First-principles data

Crystal & Symmetry & experiment & Method & Average volume per atom [Å³/atom] \\
\hline
La1 N1 O2 Zr1 & I212121 & - & DFT (PBEsol) & 13.9 \\
RuSe2 & P42/mnm & RuSe2 (Pa-3): volume = 17.41 Å³/atom (diffraction) & DFT-LDA & 19.5 \\
Mg2NbRh4In & P4/mmm & - & r2SCAN meta-GGA & 15.4 \\
ordered Sn0.125Si0.875 & R3 & - & SCAN0 & 19.3 \\